DFT-PBE run on SrPbHf2S6 (#38) finished: electron effective mass = 0.42 m₀
PBE0 run on Sc2PbS4 (#62) finished: calculated smallest direct gap = 3.333 eV
DFT-PBEsol run on cadmium(II) sulfide (CdS) (#156) finished: hole eff. mass (directional harmonic avg.) = 0.306 m₀; vs lab value: CdS (phase not stated): hole mass = 0.8 m_e (weighted average)
DFT-PBEsol run on Hf2Nb3N5 (#166) finished: calculated bandgap = 0.0 eV
r2SCAN+D3(BJ) run on Mg2HfSiO6 (#146) (remark: doubtful) finished: hole eff. mass (directional harmonic avg.) = 2.667 m₀
DFT-PBE run on Fe3Co2Ni (#65) finished: d_max from Co to its first coordination shell = 3.022 angstrom
DFT-PBEsol run on NaFeS2O8 (C2/m) finished: net spin moment = 0.4 μ_B/atom
DFT-PBEsol run on Cr4ZnSiC2 (#187), -0.8% biaxial strain in the (0001) plane finished: lattice parameter a = 2.800 angstrom, cell length c = 12.26 angstrom, ρ_calc = 6.490 g/cm^3, ⟨dNN⟩ = 2.091 angstrom, shortest C–X distance (X in the first shell) = 1.917 angstrom, d_max from C to its first coordination shell = 1.966 angstrom
PBE+D3(BJ) run on ordered SbSBr0.25I0.75 (#6) finished: lattice parameter a = 8.388 angstrom, b = 4.026 angstrom, cell length c = 10.02 angstrom, ρ_calc = 5.282 g/cm^3, ⟨dNN⟩ = 2.697 angstrom, conventional-cell β = 90.47 degrees
optB88-vdW run on Mn3Co3Ni2N2 (#99) finished: net spin moment = 1.1 μ_B/atom
PET-OMat-S (machine-learned potential) run on ordered KTa0.5Nb0.5O3 (#123), +4.5% uniaxial strain along [100], other dimensions held finished: wavenumber of the lowest-lying optical phonon at the Brillouin zone centre (negative if imaginary) = -359.8 cm⁻¹
EAM (force field) run on CoAg2Cu (#160), -1% uniaxial strain along [0001] finished: average volume per atom = 15 Å³/atom
HSE06@PBE run on W2MoO9 (#164), +1.6% uniaxial strain along [0001] finished: calculated smallest direct gap = 2.138 eV
DFT-PBE run on In3AlO6 (R3), -2.4% biaxial strain in the (10-10) plane finished: average volume per atom = 12 Å³/atom
DFT-r2SCAN run on Ba2SnTiO6 (#38), +1.5% uniaxial strain along [001], other dimensions held finished: electron effective mass = 0.47 m₀
DFT-PBEsol run on FeCoO4, 2D sheet (remark: doubtful) finished: shortest O–X distance (X in the first shell) = 1.845 angstrom
rSCAN run on Bi3Se4, 2D sheet finished: near-Fermi-level density of states (DOS, window half-width ≈ 0.2 eV) = 0.352 states/eV per atom
PBE+U run on Na4BaGdSi8 (#46) finished: net spin moment = 0.6 μ_B/atom
DFT-r2SCAN run on PtPdGeSi (Pm) finished: lattice parameter a = 5.672 angstrom, b = 3.599 angstrom, cell length c = 6.133 angstrom, ρ_calc = 10.67 g/cm^3, ⟨dNN⟩ = 2.446 angstrom, conventional-cell β = 90.13 degrees
PET-OMat-S (machine-learned potential) run on TaSi3C4 (#156), -0.8% uniaxial strain along [11-20] finished: average volume per atom = 11 Å³/atom
DFT-PBE run on Li3N (P6/mmm) finished: electron effective mass = 0.30 m₀
DFT-PBE run on CdNiTiTe4, 2D sheet, +1% biaxial strain in its plane finished: net spin moment = 0.0 μ_B/atom
MACE-MPA-0 (machine-learned potential) run on Co4HfTiGe4 (Cmmm) finished: wavenumber of the lowest-lying optical phonon at the Brillouin zone centre (negative if imaginary) = 53.71 cm⁻¹
DFT-PBE run on ordered HgSe0.4Te0.6 (#5), +3% biaxial strain in the (001) plane, other dimensions held finished: ⟨dNN⟩ = 2.819 angstrom, shortest Hg–X distance (X in the first shell) = 2.766 angstrom, d_max from Hg to its first coordination shell = 2.944 angstrom
DFT-PBEsol run on Rb4AgFeF8 (C2/m) (remark: not the ground state) finished: d_max from Fe to its first coordination shell = 2.116 angstrom
DFT (LDA) run on elemental sulfur (S) (#152) finished: average volume per atom = 21 Å³/atom; vs lab value: S (Fddd): volume = 25.76 Å³/atom (298 K, diffraction)
SevenNet-0 (machine-learned potential) run on fluorite-type copper dialuminide (#225) finished: average volume per atom = 16 Å³/atom; vs lab value: CuAl2 (I4/mcm): volume = 14.96 Å³/atom (diffraction)
CHGNet 0.3.0 (machine-learned potential) run on barium dicarbide (BaC2) (#139), on the lattice of SrC2 (remark: without LO-TO splitting) finished: maximum zone-center phonon frequency (no LO-TO splitting) = 1869 cm⁻¹
DFT-PBEsol run on ordered Si0.5Ge0.5 (#8) finished: lattice parameter a = 20.41 angstrom, b = 3.932 angstrom, cell length c = 6.803 angstrom, ρ_calc = 3.898 g/cm^3, ⟨dNN⟩ = 2.395 angstrom, conventional-cell β = 109.4 degrees
PBE+D3(BJ) run on ordered Hf0.5Zr0.25Ti0.25S2 (#10), -2% biaxial strain in the (001) plane finished: lattice parameter a = 6.031 angstrom, b = 3.484 angstrom, cell length c = 11.46 angstrom, ρ_calc = 5.191 g/cm^3, ⟨dNN⟩ = 2.480 angstrom, shortest S–X distance (X in the first shell) = 2.431 angstrom
DFT-PBE run on NiAs-type PtSb (P63/mmc), -1% biaxial strain in the (11-20) plane (remark: without LO-TO splitting) finished: maximum zone-center phonon frequency (no LO-TO splitting) = 185 cm⁻¹
MACE-MPA-0+D3(BJ) (machine-learned potential) run on aluminum oxide chloride (AlOCl) (#59), +1% uniaxial strain along [100] (remark: without LO-TO splitting) finished: maximum zone-center phonon frequency (no LO-TO splitting) = 778 cm⁻¹